[PET-OMat-S (machine-learned potential)] tetragonal Mn-Ag compound MnAg3 [P4/mmm]: volume per atom = 17.4 A^3/atom
[r2SCAN] Pt2Cu4Al9 [P-3m1]: volume per atom = 15.1 A^3/atom
[PBEsol] cubic TaP (tantalum phosphide) [Fm-3m]: volume per atom = 15.7 A^3/atom
[r2SCAN] orthorhombic V2WRu3Si3 (vanadium tungsten ruthenium silicide) [Amm2]: volume per atom = 13.6 A^3/atom
[PET-OMat-S+D3(BJ) (machine-learned potential)] monoclinic FeNb2S6 (iron niobium sulfide) [Cm], -1.6% uniaxial strain parallel to [010]: volume per atom = 17.2 A^3/atom
[PET-OMat-S+D3(BJ) (machine-learned potential)] monoclinic C5H5Cl3Ti [P2_1/m], at 1 GPa: volume per atom = 13.0 A^3/atom; vs experimental value: C5H5Cl3Ti (P21/m) at ambient pressure: volume = 14.71 Å³/atom (296 K, diffraction)
[EAM (force field)] Cu3Pb [R-3m]: volume per atom = 15.2 A^3/atom
[PBEsol] Co3CuInBi [P3m1]: volume per atom = 14.0 A^3/atom